rhombohedral GeTe, neutral vacancy on the tellurium sublattice (V_Te), 32-site supercell by optB88-vdW → calculated widest gap near the Fermi level 0.239 eV, calculated gap between filled and empty levels 0.081 eV; vs lab value: undoped GeTe (distorted rock salt, R3m): band gap 0.6 eV
GaIn2P2As (space group #44), (100)-oriented surface, thickness t = 8.2 Å by r²SCAN+D3(BJ) → ionization energy 5.3 eV
Zn2AuMn (space group #123) by PBEsol → net moment 0.7 μB/atom
SnGeSi10 (space group #6) by r2SCAN → density 3.062 g/cm³, mean distance to the nearest neighbour 2.372 Å, lattice constant a 5.542 Å, lattice constant b 3.921 Å, lattice constant c 11.78 Å, β of the conventional cell 90.01 °
NbTaC2 (space group #164), neutral vacancy on the tantalum sublattice (V_Ta), 32-site supercell by PBEsol → density of states within about 0.4 eV of the Fermi level 0.322 states/eV per atom
Pt3TeSSe4 (space group #8) by PBEsol → volume 20 Å³/atom
ZrHf4N5 (space group #71), (010)-oriented surface, thickness t = 6.8 Å by PBEsol → work function 2.4 eV
Al2GaInP4 (space group #156), (11-20)-oriented surface, thickness t = 5.9 Å by SCAN (remark: doubtful: it includes the strain energy of another functional's geometry) → surface energy 0.9 J/m2